Simulation summary

Task: estimate the r2SCAN meta-GGA result for Zr$_5$S$_4$ (I4/m, #87) (biaxially strained by +1.5% in the (001) plane, cell otherwise fixed).
Answer: average DOS within approximately ±0.2 eV of the Fermi level 0.727 states/eV per atom, strain energy per atom 5.594 meV/atom and ⟨σ$_∥$⟩ (tension positive) 2.869 GPa

Task: estimate the PET-MAD-S 1.6+D3(BJ) (machine-learned potential) result for CCl$_3$F$_3$Pb (C2/m, #12).
Answer: volume per atom 23.9 Å3/atom

Task: estimate the r2SCAN meta-GGA result for CsCdBiBr$_6$ (P-31c, #163).
Answer: volume per atom 41.9 Å3/atom

Task: estimate the DFT (PBEsol) result for a 2D sheet of nickel monoxide (NiO).
Answer: net magnetic moment μ 0.53 Bohr magnetons per atom

Q: What does PET-OMat-S (machine-learned potential) give for MgPbHg$_6$Se$_8$ (Pm, #6)?
A: The compression modulus is 39 GPa.

Task: estimate the r2SCAN meta-GGA result for barium titanium selenide (BaTiSe$_3$) (P6$_3$/mmc, #194) (+2% [0001] uniaxial strain, lateral dimensions fixed).
Answer: strain energy per atom 2.780 meV/atom and uniaxial normal stress (compression negative) 1.869 GPa

Task: estimate the MACE-MPA-0 (machine-learned potential) result for IrCo$_2$CuGa$_4$ (R-3m, #166).
Answer: volume per atom 13.0 Å3/atom

Task: estimate the r2SCAN meta-GGA result for MoWSi$_4$ (P4/nmm, #129).
Answer: crystallographic density D$_x$ 8.095 g/cm³, mean nearest-neighbor separation 2.586 Å, unit-cell parameter a 3.209 Å, lattice parameter c 15.62 Å and mean distance between the molybdenum site and the 10 closest atoms 2.610 Å

Task: estimate the PBEsol+SOC result for MnS (P42/mnm) (remark: not the ground state).
Answer: net magnetic moment μ 2.43 Bohr magnetons per atom

Q: What does M11 give for MnS6F2 (C2/m) (-1.2% biaxial strain in the (010) plane)?
A: The net magnetic moment μ is 0.56 Bohr magnetons per atom.

Q: What does DFT (PBEsol) give for β-beryllia?
A: The strong-absorption edge at α = 10 × 10⁴ cm⁻¹ is 7.780 eV, the R at 589 nm is 7.507 %, the optical constant n at 589 nm is 1.755, the imaginary part of the refractive index at 589 nm is 0.000, the optical constant n at 193 nm is 1.951 and the imaginary part of the refractive index at 193 nm is 0.000.
When BeO (bromellite (wurtzite type), P63mc) is measured, the refractive index is 1.719 (at 589 nm).

Task: estimate the DFT-LDA result for Ge9Si7 (P3m1) (remark: doubtful: it includes the strain energy of another functional's geometry).
Answer: formation enthalpy 0.02 eV atom⁻¹

Task: estimate the r²SCAN+rVV10 result for hafnium germanate (HfGeO$_4$) (I-4m2, #119).
Answer: calculated band gap 3.62 eV

Task: estimate the HSE06 hybrid DFT result for Lu$_3$CuO$_6$ (P-1, #2) (-1.5% [010] uniaxial strain).
Answer: calculated lowest direct band-gap energy E$_{dir}$ 2.301 eV

Task: estimate the DFT-LDA result for CdMnSe$_2$ (R3m, #160) (remark: not the ground state).
Answer: minimum optical phonon frequency ω$_{min}$ at the Γ point (imaginary modes negative) 37.05 cm⁻¹

Q: What does HSE12s give for MgCu2SiS2Se2 (C2)?
A: The electron effective mass is 0.23 m_0.

Task: estimate the r2SCAN meta-GGA result for CsRbIn$_2$Br$_4$ (C2, #5) (C2 ordering, 100% unlike pairs).
Answer: unit-cell parameter a 10.35 Å, cell length b 9.361 Å, lattice parameter c 8.207 Å, crystallographic density D$_x$ 3.922 g/cm³ and mean nearest-neighbor separation 3.088 Å

Task: estimate the DFT (PBEsol) result for FeCoPtNi (P2/m) (+1% biaxial strain in the (100) plane).
Answer: net magnetic moment μ 1.37 Bohr magnetons per atom
When unstrained Fe0.25Co0.25Ni0.25Pt0.25 (alloy, Fm-3m) is measured, the saturation moment per atom is 1.464 μB (magnetization isotherm at 50 K).

Task: estimate the DFT (PBEsol) result for CdMg2ZnS4 (P3m1) (P3m1 order with 40% unlike pairs).
Answer: E − E(P3m1 order, 20% unlike pairs) 0.249 meV/atom

Q: What does SCAN give for HfTi$_3$Ge$_2$ (P-3m1, #164) (remark: doubtful: the average over energy may be far from the value at the Fermi level itself, and can even change the other way)?
A: The average DOS within approximately ±0.4 eV of the Fermi level is 0.654 states/eV per atom.

Q: What does HSE06+D3 give for IrTeF (P3m1, #156)?
A: The volume per atom is 18.9 Å3/atom.

Q: What does TPSS give for FeCu$_3$F$_7$ (Cmmm, #65) (remark: doubtful: the cells may be in different spin or electronic states, so their differences needn't come from the stated change)?
A: The average DOS within approximately ±0.4 eV of the Fermi level is 0.557 states/eV per atom, the spin polarization near the Fermi level is -91.17 % and the maximum atom-resolved spin moment is 4.022 Bohr magnetons.

Task: estimate the SevenNet-l3i5 (machine-learned potential) result for Rb$_2$LaBiS$_4$ (P2/m, #10).
Answer: compression modulus 37 GPa

Q: What does DFT (PBEsol) give for TaRuFe$_2$ (P4/mmm, #123)?
A: The calculated band gap is 0.00 eV.